DFT results

N8 Rb1 Sc4 Zr3 [R3̄m]
functional: r2SCAN
magnetic moment per atom: 0.00 μB per atom

Hf1 Os4 Sc2 W1 [R3̄m]
functional: r2SCAN
magnetic moment per atom: 0.00 μB per atom

Al3 Ga1 O6 [R3̄]
functional: HSE06
magnetic moment per atom: 0.00 μB per atom

Cd2 Na3 O6 Sb1 [Fddd]
functional: r2SCAN
magnetic moment per atom: 0.00 μB per atom

CaY2PN4F [I4/mcm]
functional: r2SCAN
magnetic moment per atom: 0.00 μB per atom

Ra2MgH2S2 [I4/mmm]
functional: HSE06
magnetic moment per atom: 0.00 μB per atom

Ca12 O25 Te4 [P1]
functional: r2SCAN
magnetic moment per atom: 0.00 μB per atom

Be12 C5 Mg1 N2 [P3̄m1]
functional: r²SCAN+rVV10
magnetic moment per atom: 0.00 μB per atom

Sc2BC2 [I4/mmm]
functional: r2SCAN
magnetic moment per atom: 0.00 μB per atom

Ga1 O6 Sb1 Sn1 [P4₂nm]
functional: r2SCAN
magnetic moment per atom: 0.00 μB per atom

Cd1 Hg8 Pb1 Rb4 S16 Tl2 [F222]
functional: r²SCAN+rVV10
magnetic moment per atom: 0.00 μB per atom

Be2 Ti1 [P6/mmm]
functional: r2SCAN
magnetic moment per atom: 0.00 μB per atom

Bi2 C2 Ga1 Ti4 [P6₃/mmc]
functional: r2SCAN
magnetic moment per atom: 0.00 μB per atom

Ta4Nb4NiBeSi2 [P4/nbm]
functional: r2SCAN
magnetic moment per atom: 0.00 μB per atom

Pb(SO4)F2 [P21/c]
functional: r²SCAN+rVV10
magnetic moment per atom: 0.00 μB per atom

Cd4 Ru3 Ta2 [I4/mmm]
functional: r2SCAN
magnetic moment per atom: 0.00 μB per atom

Eu1 I1 In15 Se16 Te7 [P1]
functional: r²SCANh
magnetic moment per atom: 0.17 μB per atom

I1 P2 Se1 Zr3 [R3m]
functional: r²SCAN+D4
magnetic moment per atom: 0.00 μB per atom

O6 Ti1 W2 [P2₁/c]
functional: r2SCAN
magnetic moment per atom: 0.00 μB per atom

Al1 Cr1 Ge11 Ru11 [P3]
functional: r2SCAN
remark: the magnetic order is undecided
magnetic moment per atom: 0.12 μB per atom

Be3 Hg1 Te4 [P4̄m2]
functional: r²SCAN+rVV10
magnetic moment per atom: 0.00 μB per atom

Ca3 Nb4 O14 [R3̄m]
functional: r2SCAN
remark: the magnetic order is undecided
magnetic moment per atom: 0.10 μB per atom

Ca2ScGaO5 [Pnma]
functional: HSE06
magnetic moment per atom: 0.00 μB per atom

FeRh6B3 [Cm]
functional: r2SCAN
magnetic moment per atom: 0.49 μB per atom
observed: FeRh6B3 (alloy, P63mc): saturation moment per atom = 0.36 μB (magnetisation measurement)